Calculated properties

SmIr₂P₂ (samarium iridium phosphide) in P4/nmm; r²SCAN; volume: 16.3 Å³ per atom
ZrRhSi (zirconium rhodium silicide) in Pnma; r²SCAN; density: 7.69 g/cm³; energy above competing phases: -83 meV/atom; cohesive energy: 6.43 eV/atom; states at Fermi level: 0.61 per eV per atom
manganese fluosilicate in Pnn2; r²SCAN+U; volume: 12.2 Å³ per atom
LiCuGa₂Se₄ (lithium copper gallium selenide) in Pc; r²SCAN+rVV10; mass that the first step takes up as O2: 6.1 %
LS2 in Ccc2; G0W0 from r²SCAN, before the exciton; computed band gap by G0W0, before the exciton: 8.97 eV
CsNpO₄ (cesium neptunium oxide) in P4/mmm; r²SCAN; volume: 19.1 Å³ per atom
vanadia in P-3m1; r²SCAN; magnetic moment: 0.00 μB per atom
MgFeGe (magnesium iron germanide) in Pnma; PBE; magnetic moment: 0.00 μB per atom
Al₂Cl₂O₅Pb₃ in I2₁3; r²SCAN+rVV10; magnetic moment: 0.00 μB per atom
elpasolite cesium sodium gadolinium chloride; r²SCAN+rVV10; computed band gap: 4.43 eV
Na₂EuScO₄ (sodium europium scandium oxide) in Cm, U: 5, valence: 3; r²SCAN+U, with Eu³⁺ and U = 5 eV; position of the highest filled 4f level by r2SCAN+U: -3.3 eV; position of the lowest empty 4f level by r2SCAN+U: 2.6 eV
Li₄Mg₂Ru₂O₉ (lithium magnesium ruthenium oxide) in C2/m; r²SCAN; magnetic moment: 0.00 μB per atom
intermetallic FeBe in P6₃/mmc; r²SCAN; volume: 9.7 Å³ per atom
MnGe2F6 in Ibam; r²SCAN+U; largest atomic moment: 4.25 μB; magnetisation: 0.00 T; lead of parallel spins over the best other order: -1 meV per magnetic atom
vanadium(IV) oxide in Fd-3m; PBE; density: 2.00 g/cm³; energy above competing phases: -18 meV/atom; cohesive energy: 6.24 eV/atom; states at Fermi level: 0.46 per eV per atom; vs expt.: VO2 (monoclinic, P21/c): cohesive energy 5.9241 eV per atom (0 K); VO2 (monoclinic, P21/c): density 4.65 g/cm³ (X-ray density)
RuTa₂S₄ (ruthenium tantalum sulfide) in Pnnm; r²SCAN; shear modulus: 95 GPa; Young's modulus: 234 GPa
NiMn3S4 in Fmm2; r²SCAN+rVV10; magnetic moment: 0.38 μB per atom
V2MoO8 in Pmmn; r²SCAN+rVV10; volume: 12.9 Å³ per atom; vs expt.: V2MoO8 (Cmm2): volume 13.18 Å³/atom (diffraction)
CaO₅Te₂ in P2₁/c; diffusion Monte Carlo on cohesion (with LDA's fixed nodes, against r²SCAN); correction by diffusion Monte Carlo to the cohesive energy: -0.31 eV per atom
Hf3Ni2CuAl3 in P-62m; r²SCAN; formation energy: -0.58 eV per atom
Sc3RhO6 in R-3, gap: HSE06, wavelength: 589, thickness: 500; PBE with spin-orbit coupling, by independent particles and with the shift to HSE06's gap, at 589 nm; refractive index at 589 nm, if that lies below the direct gap with spin-orbit coupling: 2.24; birefringence at 589 nm, if that lies below the direct gap with spin-orbit coupling: 0.012
BaCrO4 in Pnma; r²SCAN+U; density: 4.55 g/cm³; energy above competing phases: -171 meV/atom; vs expt.: density 4.5 g/cm³ (288 K, printed as specific gravity)
intermetallic Cs₂LiScAu₆ in Fm-3m; r²SCAN+rVV10; computed band gap: 0.20 eV
potassium triborate in P2₁2₁2₁; r²SCAN+rVV10; magnetic moment: 0.00 μB per atom